Calculated properties

MgO (I4/m) | PET-OMat-S+D3(BJ) (machine-learned potential) | average volume per atom 14.2 A^3/atom; vs expt.: MgO (Fm-3m): volume 9.34 Å³/atom (diffraction)